Computed values

GGA-PBEsol gives YNiAl$_{4}$Ge$_{2}$ (yttrium nickel aluminum germanide) in No. 166 a volume per atom of 18 Å3/atom.
rev-vdW-DF2 predicts that the V-Ni compound VNi in No. 221 has a volume per atom of 12 Å3/atom.
HSE06 hybrid DFT gives Y$_{6}$Ga$_{2}$N (yttrium gallium nitride) in No. 225 a volume per atom of 24 Å3/atom.
DFT-LDA predicts that Sc4P3S in Cmmm (-1.6% biaxial strain in the (100) plane) has a volume per atom of 17 Å3/atom.
When unstrained Ge3Bi2Te6 (R3m) is measured, the volume is 28.37 Å³/atom (diffraction). r²SCAN+rVV10 gives Ge$_{3}$Bi$_{2}$Te$_{6}$ in No. 160 (-0.75% axial strain in the [11$\bar{2}$0] direction) a volume per atom of 30 Å3/atom.
r2SCAN meta-GGA gives the Ni-Ru-Al compound Ni$_{4}$Ru$_{3}$Al in No. 47 a volume per atom of 12 Å3/atom.
As measured, unstrained GeAsSe (Pnna) has a volume of 24.94 Å³/atom (diffraction). PET-MAD-S 1.6+D3(BJ) (machine-learned potential) gives GeAsSe in Pnna (+1.5% uniaxial strain along [100]) a volume per atom of 26 Å3/atom.
When C8H18N2O4 (C2/m) is measured, the volume is 8.38 Å³/atom (298 K, diffraction). PET-OMat-S+D3(BJ) (machine-learned potential) gives C$_{8}$H$_{18}$N$_{2}$O$_{4}$ in No. 12 a volume per atom of 8 Å3/atom.
PET-OMat-S (machine-learned potential) predicts that AgNa$_{2}$AsS$_{4}$ in No. 31 has a volume per atom of 26 Å3/atom.
MACE-MPA-0 (machine-learned potential) gives Hf$_{2}$Nb$_{2}$WC$_{5}$ (hafnium niobium tungsten carbide) in No. 160 (-0.8% equibiaxial strain in (0001)) a volume per atom of 11 Å3/atom.
In the lab, SiC (P63mc) shows a volume of 10.34 Å³/atom (diffraction). DFT-LDA predicts that 2H-silicon carbide in No. 186 (wurtzite-type initial configuration) has a volume per atom of 10 Å3/atom.
PBEsol+D3(BJ) predicts that ordered Mg$_{0.5}$Hg$_{0.25}$Zn$_{0.25}$S in No. 8 (-3% equibiaxial strain in (010)) has a volume per atom of 21 Å3/atom.
GGA-PBEsol gives ordered MoGe$_{0.75}$Sn$_{0.25}$ in No. 38 (at a pressure of 1 GPa) a volume per atom of 20 Å3/atom.
DFT-LDA gives SrRhCoSnSi in No. 44 a volume per atom of 18 Å3/atom.
In experiments on NaNbO3 (Pbcm), the volume is 11.92 Å³/atom (diffraction). r2SCAN meta-GGA predicts that sodium niobate in No. 99 has a volume per atom of 12 Å3/atom.
r2SCAN meta-GGA predicts that Pb$_{2}$CdS$_{2}$Se in No. 44 has a volume per atom of 26 Å3/atom.
r2SCAN meta-GGA gives ordered In$_{0.1}$Ga$_{0.1}$Al$_{0.8}$As$_{0.4}$P$_{0.6}$ in No. 6 (+0.75% equibiaxial strain in (001)) a volume per atom of 22 Å3/atom.
HSE06 hybrid DFT gives Ni2AgSn in Ama2 a volume per atom of 15 Å3/atom.
PET-OMAD-S (machine-learned potential) gives ZnAlInS$_{2}$Te$_{2}$ in No. 5 a volume per atom of 27 Å3/atom.
optPBE-vdW gives ZrNiGe (zirconium nickel germanide) in No. 129 a volume per atom of 16 Å3/atom.
r2SCAN meta-GGA gives the Ag-Zn compound Ag$_{7}$Zn$_{3}$ in No. 12 (-1% equibiaxial strain in (001)) a volume per atom of 16 Å3/atom.
HSE06 hybrid DFT gives Au3Ag4 in I4/mmm a volume per atom of 18 Å3/atom.
HSEsol predicts that the Y-Ag-Zn-Ga compound Y$_{4}$Ag$_{2}$ZnGa in No. 166 has a volume per atom of 23 Å3/atom.
r2SCAN meta-GGA gives the Y-Zn-Ga compound Y$_{3}$ZnGa$_{2}$ in No. 139 (-3% equibiaxial strain in (001)) a volume per atom of 22 Å3/atom.
GGA-PBEsol predicts that Sc3TlC in Pm-3m has a volume per atom of 18 Å3/atom.
DFT-LDA gives CdSnSeTe in No. 156 a volume per atom of 31 Å3/atom.
PET-OMAD-S (machine-learned potential) gives W$_{6}$Si$_{3}$C$_{2}$N in No. 3 (+0.5% equibiaxial strain in (001)) a volume per atom of 13 Å3/atom.
MACE-MPA-0+D3(BJ) (machine-learned potential) predicts that chlorotrifluoromethane in No. 36 (at a pressure of 4 GPa) has a volume per atom of 13 Å3/atom.
PET-MAD-S 1.6 (machine-learned potential) predicts that ordered W$_{0.75}$Mo$_{0.25}$O$_{3}$ in No. 107 (-1% equibiaxial strain in (110)) has a volume per atom of 14 Å3/atom.
HSE06 hybrid DFT predicts that the Mn-Co-Ni compound Mn$_{5}$CoNi in No. 160 has a volume per atom of 10 Å3/atom.
GGA-PBEsol predicts that Cu$_{2}$TiSeTe$_{2}$ in No. 36 (-1% axial strain in the [010] direction) has a volume per atom of 20 Å3/atom.
DFT-LDA predicts that FeCoIn in I4mm has a volume per atom of 13 Å3/atom.